First-principles data

Crystal  Symmetry  System  Theory  Remark  Result  measured
Li3Fe3PdO8  R-3m  -1.6% biaxial strain in the (0001) plane  revTPSS  -  magnetic moment per atom 1.00 μB/atom  -
monoclinic NiCr2Li3O6  #12  -  PBE+U  -  average volume per atom 9.0 Å³/atom  -
orthorhombic NiAsSe  #71  -  vdW-DF-C09  -  average volume per atom 17.8 Å³/atom  NiAsSe (P213): volume = 16.66 Å³/atom (diffraction)
Cu  Fm-3m  -  DFT-PBE  -  DOS within ~0.2 eV of E_F 0.300 states/eV per atom; mean magnitude of the group velocity on the Fermi surface 10.86 10⁵ m/s  -
GaAlAsSb  R3m  -1.5% biaxial strain in the (0001) plane  PET-MAD-S 1.6 (machine-learned potential)  -  average volume per atom 25.3 Å³/atom  -
hexagonal ordered W0.75Mo0.25S2  #187  at 6 GPa  PBE+D3(BJ)  -  average volume per atom 16.0 Å³/atom  -
orthorhombic ordered Ga0.2Al0.8Sb  #44  -  PET-OMAD-S (machine-learned potential)  -  average volume per atom 29.0 Å³/atom  -
GaBiO4  P3121  -3% biaxial strain in the (0001) plane  SevenNet-l3i5+D3(BJ) (machine-learned potential)  -  average volume per atom 14.5 Å³/atom  -
trigonal Al3B5N8  #156  -  PBE+D3(BJ)  -  average volume per atom 10.1 Å³/atom  -
trigonal SnMo3S5Se3  #156  -  PET-OMAD-S+D3(BJ) (machine-learned potential)  -  minimum optical phonon frequency ω_min at the Γ point (imaginary modes negative) 22.15 cm-1  -
LaBiFe2O6  R32  at 7.5 GPa  DFT-PBEsol  doubtful  magnetic moment per atom 0.54 μB/atom  -
monoclinic ordered Ca0.5Ba0.5Hf0.5Zr0.5O3  #6  +3% uniaxial strain along [100]  DFT-r2SCAN  -  average volume per atom 14.3 Å³/atom  -